DFT results

cubic SiGe in Fm-3m, no. 225, cell parameters taken from SiSn by r2SCAN (remark: doubtful) -> mean carrier speed at the Fermi energy 13.40 10⁵ m/s
rhombohedral PbSb2Te4 in R-3m, no. 166, under biaxial strain of +1.5% in the (0001) plane by r²SCAN+rVV10 -> strain energy 3.149 meV per atom, mean in-plane normal stress in the tension-positive convention 0.998 GPa
orthorhombic SiS2, under biaxial strain of +0.8% in the (001) plane by PBE+D3(BJ) -> harmonic average of the effective mass of holes over crystal directions 1.591 m₀, strain energy 0.241 meV per atom, mean in-plane normal stress in the tension-positive convention 0.196 GPa
rhombohedral Sc2BiAlO6 in R3, no. 146 by revTPSS -> calculated band gap 2.56 eV
SnSSe, 2D form, +2.4% equibiaxial in-plane strain by PBEsol (remark: doubtful) -> ionization potential (IP) 6.27 eV
half-Heusler YNiBi in F-43m by MACE-MPA-0 (machine-learned potential) -> V/N 22.9 Å^3/atom
TiSi7C8 in P3m1, -4.5% biaxial strain in the (0001) plane by LDA -> lattice strain Δd/d_0 of the (0001) planes 1.389 %
In3Te4 in Fd-3m by PBEsol (remark: without LO-TO splitting) -> top zone-centre optical mode 148 cm⁻¹
AlB2-type NbB2 in P6/mmm, +1.5% uniaxial strain along [1-100] by RPBE -> DOS within ~0.2 eV of E_F 0.348 states/eV per atom, mean carrier speed at the Fermi energy 7.902 10⁵ m/s, strain energy 3.407 meV per atom, axial stress under uniaxial loading (tensile positive) 7.260 GPa
trigonal CrMoCN in P3m1, no. 156 by HSE06 -> net magnetic moment μ 0.28 Bohr magnetons per atom
hexagonal Fe2STe in P-6m2, no. 187 by PBE (remark: doubtful) -> c-axis length 5.376 Å
tetragonal MgMnGe in P4/nmm, no. 129 by PBE -> DOS within ~0.2 eV of E_F 0.572 states/eV per atom, spin polarization around the Fermi energy -28.28 %, maximum local spin moment 2.198 μB [lab value: ordered moment 3.3 μB (for Mn, give or take 0.1, if the moments lie in the basal plane, at 2 K, by neutron diffraction)]
monoclinic SiCl3 in C2/m, no. 12, +6.75% shear, axes [010] and [100] by rev-vdW-DF2 -> wavenumber of the lowest-lying optical phonon at the Brillouin zone centre (negative if imaginary) 26.62 cm⁻¹
cubic Laves phase ZrW2 by revPBE -> DOS within ~0.2 eV of E_F 0.466 states/eV per atom
chalcopyrite CdGeP2, uniaxial [100] strain of +1.5%, laterally clamped by r2SCAN -> strain energy 1.646 meV per atom, axial stress under uniaxial loading (tensile positive) 1.659 GPa
tetragonal Ba4HfSnNb2O12 in P4/mmm, no. 123 by MACE-MPA-0 (machine-learned potential) -> Hill shear modulus 77.93 GPa, polycrystalline Young's modulus (Hill) 197.1 GPa